Computed values

Q: What does DFT-LDA give for tetragonal InGaTe2 (P4/mmm)?
A: The density of electronic states g(E) within roughly 0.2 eV on either side of the Fermi level is 0.466 states/eV per atom and the average vF is 8.058 10⁵ m/s.

Q: What does HSE06 hybrid DFT give for MgWRh2 (P4/mmm) (+3% biaxial strain in the (100) plane) (remark: without LO-TO splitting)?
A: The highest-frequency Γ mode without LO–TO splitting is 248 cm⁻¹.

Q: What does HSE12s give for HfPtNi2 (P4/mmm)?
A: The volume per atom is 14 Å³ per atom.

Q: What does DFT (PBEsol) give for hexagonal ScN (P-6m2) (remark: without LO-TO splitting)?
A: The highest-frequency Γ mode without LO–TO splitting is 331 cm⁻¹.
Experiment gives ScN (Fm-3m) a highest zone-centre phonon of 340.7 cm⁻¹ (film, spectroscopic ellipsometry).

Task: estimate the r2SCAN-L result for trigonal HfTa3CN3 (P3m1) (remark: doubtful: it includes the strain energy of another functional's geometry).
Answer: E_f -1.2 eV/atom

Task: estimate the SevenNet-l3i5 (machine-learned potential) result for rhombohedral Ba2CoGa (R3m) (remark: without LO-TO splitting).
Answer: highest-frequency Γ mode without LO–TO splitting 199 cm⁻¹

Q: What does DFT (PBEsol) give for LaInS2 (P63/mmc)?
A: The single-crystal elastic constant C13 is 31.00 GPa, the single-crystal elastic constant C33 is 68.20 GPa, the single-crystal elastic constant C44 is 18.72 GPa, the isotropic Poisson ratio (VRH) is 0.316, the isotropic aggregate VP is 3.766 km/s and the polycrystalline shear wave velocity is 1.953 km/s.

Task: estimate the WC result for fergusonite LaNbO4 (C2/c) (-0.8% uniaxial strain along [001]).
Answer: volume per atom 14 Å³ per atom
When unstrained LaNbO4 (C2/c) is measured, the volume is 13.85 Å³/atom (diffraction).